First-principles data

When cobalt triphosphide skutterudite is calculated with DFT (PBEsol), the formation enthalpy is -0.63 eV atom⁻¹. Experimentally, it has a formation enthalpy of -64 kcal/mol (298 K).

When orthorhombic lithium indium disulfide is calculated with DFT (PBEsol), the unit-cell edge length a is 6.895 angstrom, the b lattice parameter is 8.048 angstrom and the c is 6.479 angstrom. As measured, LiInS2 (Pna21) has a = 6.874, b = 8.033, c = 6.462 Å (orthorhombic wurtzite-type (beta-NaFeO2 type), Pna21 setting, X-ray diffraction, on the paper's own axes).

When rock-salt europium sulphide is calculated with r2SCAN+D3 (remark: the same as its TO mode, since it is a metal in this method), the νLO(Γ) is 205 1/cm. In experiments on EuS (Fm-3m), the zone-centre LO phonon is 278 cm⁻¹ (cubic, 2 K, IR measurement).

When vacancy-ordered double perovskite dicesium tin hexaiodide (r2SCAN+rVV10 optimized structure) is calculated with DD-r2SCANH (remark: without spin–orbit coupling, which may invert its bands), the calculated bandgap is 1.39 eV.

We ran an optimally tuned hybrid with spin-orbit coupling on ZrSeS (space group P3m1) (r2SCAN+rVV10 optimized structure) and found that its calculated minimum vertical gap between the valence and conduction bands is 2.06 eV.

When 1T-titanium(IV) selenide (space group P-3m1) is calculated with DFT (PBE), the elastic constant C33 is 4.6 GPa, the elastic constant C44 is 2.1 GPa and the elastic constant C66 is 36.2 GPa. As measured, TiSe2 (P-3m1) has a C33 of 39 GPa, a C44 of 14.3 GPa (trigonal, single crystal, inelastic neutron scattering) and a C66 of 39 GPa (trigonal, single crystal, inelastic neutron scattering).

When cubic stannous telluride is calculated with vdW-DF-cx, the atomic volume is 31.4 Å^3/atom. In the lab, SnTe (Fm-3m) shows a volume of 31.55 Å³/atom (diffraction).

We ran PBE0 on dicerium trioxide (space group P-3m1) (structure from r2SCAN with a Hubbard U correction) and found that its calculated bandgap is 3.72 eV. Experiment gives it a band gap of 2.4 eV.